Computed values

Ag₂ZrCl₆ (P3̄1m) by DFT-PBEsol => mean atomic volume 23.4 Å^3/atom
Cs₂CaCl₄ (I4/mmm) by DFT-r2SCAN => net magnetic moment μ 0.00 Bohr magnetons per atom
Ag₂ZnI₄ (silver tetraiodozincate) (Fd3̄m) by DFT-r2SCAN => formation energy from the elements -0.43 eV per atom
3R-cuprous aluminate by DFT-r2SCAN => compression modulus 188 GPa; vs observed: bulk modulus 200 GPa (high-pressure X-ray diffraction)
KIrTe₂ (R3̄m) by r2SCAN+rVV10 => mean atomic volume 27.6 Å^3/atom
fluorite-type thulium dihydride by DFT-r2SCAN (remark: 4f moments left out) => net magnetic moment μ 0.00 Bohr magnetons per atom
Re₁₀Ga₁₁Si₉ (P1) by DFT-r2SCAN => net magnetic moment μ 0.00 Bohr magnetons per atom
InGe₂SbO₈ (C2/c) by DFT-r2SCAN => formation energy from the elements -1.74 eV per atom
CaRu₂Be₃(101̄0) slab (P6/mmm) by DFT-r2SCAN => vacuum work function 2.54 eV
B2 lithium auride by DFT-r2SCAN => net magnetic moment μ 0.00 Bohr magnetons per atom
PtBeSi(010) slab (Pnma) by DFT-r2SCAN => vacuum work function 4.80 eV
Th3Ir (Pm-3m), (211) surface by DFT-PBE => surface formation energy 0.16 J m⁻²
Cd₄In₃Ga₅S₁₆ (P4̄) by r2SCAN+rVV10 => formation energy from the elements -0.81 eV per atom
BP, doped with 10^19 cm⁻³ Be, grown at 900 °C with anion share 0 by r2SCAN (remark: in holes, at the solubility limit) => common logarithm of the doping limit per cubic centimetre 18.70
ThZrIr₂Sb₂ (R3m) by r2SCAN+D4 => formation energy from the elements -1.05 eV per atom
CrRh₂Te₄ (C2/m) by r2SCAN+rVV10 => mean atomic volume 22.8 Å^3/atom